Simulation summary

crystal; symmetry; system; method; result; lab value
PtSnO4; I4/m; -; r2SCAN meta-GGA; net moment 0.0 μB/atom; -
Tl3AlSiO5; P213; temperature: 300; Boltzmann equation in PET-MAD, on a structure that the potential relaxed and DFT didn't; mean width of the phonons, as a share of their frequency, at 300 K by the Boltzmann equation in a learned potential 8.50 %; -
Te; R-3m; -; r2SCAN+rVV10; "density 6.65 g/cm³; cohesive energy 2.44 eV/atom; states at Fermi level 0.539 per eV per atom"; "Te (P3121): cohesive energy = 193 kJ/mol (atomisation enthalpy at 298 K); Te (hexagonal-rhombohedral, P3121): density = 6.25 g/cm³"
TbSb; P63/mmc; no spin; r2SCAN+rVV10; volume 30 Å³/atom; TbSb (Fm-3m): volume = 29.36 Å³/atom (diffraction)
VTc4Si3; I4/mcm; spin-orbit: if heavy; linear response in r2SCAN; electron-phonon coupling λ 1.44; -
SrCa3Cl8; Pm-3m; -; HSE06 hybrid DFT; calculated band gap 6.3 eV; -
Sc2ZrNbN4; R-3m; -; r2SCAN meta-GGA; "density 6.06 g/cm³; energy above competing phases 82 meV/atom; cohesive energy 6.83 eV/atom; states at Fermi level 0.27 per eV per atom"; -
LiSc2O3; P-3m1; -; r2SCAN meta-GGA; "density 3.84 g/cm³; energy above competing phases 86 meV/atom; cohesive energy 6.18 eV/atom; states at Fermi level 0.22 per eV per atom"; -
LiC6; Cmmm; -; r2SCAN meta-GGA; "plasma energy in r2SCAN 5.39 eV; resistivity at 300 K of a square wire 8 nm wide in r2SCAN 14.4 μΩ cm; phonon-limited resistivity at 77 K by Ziman's formula in r2SCAN 0.54 μΩ cm; Drude lifetime of the electrons at 300 K in r2SCAN 30.5 fs; rise of the phonon-limited resistivity with temperature at 300 K in r2SCAN 0.582 % per K; ratio of the highest to the lowest resistivity by direction in r2SCAN 4.91"; LiC6 (P6/mmm): plasma energy = 5.5 eV (in the basal plane, optical reflectance)
CdGa2SnAs4; I-4; temperature: 300; Boltzmann equation in r2SCAN+rVV10; "mean lattice thermal conductivity in r2SCAN with dispersion forces at 300 K 11.9 W/(m K); lattice thermal conductivity in its worst direction at 300 K by the Boltzmann equation in r2SCAN 10.92 W/(m K); ratio of the best direction's lattice thermal conductivity to the worst's at 300 K by the Boltzmann equation in r2SCAN 1.13; mean width of the phonons, as a share of their frequency, at 300 K by the Boltzmann equation in r2SCAN 0.92 %; share of the lattice thermal conductivity that is tunnelling between modes at 300 K by the Boltzmann equation in r2SCAN 0.73 %"; -
CuBe3AlO5; P3m1; -; r2SCAN+U; volume 8 Å³/atom; -
SnGe2Te3; P3m1; temperature: 900, bands: hse06, carriers: electrons, doping: 19; strained cells' levels (r2SCAN, without spin-orbit coupling); electrons' deformation potential 3.1 eV; -
Tl2BiInS4; R-3m; -; r2SCAN, of the electrons alone, at long wavelengths; "birefringence 0.166; refractive index 3.251"; -
Na2Nd2TbTe2Se3; R3m; -; r2SCAN meta-GGA; volume 29 Å³/atom; -
NaSrHgBi; F-43m; temperature: 300, bands: hse06, carriers: holes, doping: 19; r2SCAN's bands fitted to HSE06's (with spin-orbit coupling); band gap of the bands used, in HSE06 with spin-orbit coupling 0.26 eV; -
CaMg3Ti4O12; R3; -; r2SCAN meta-GGA; volume 11 Å³/atom; -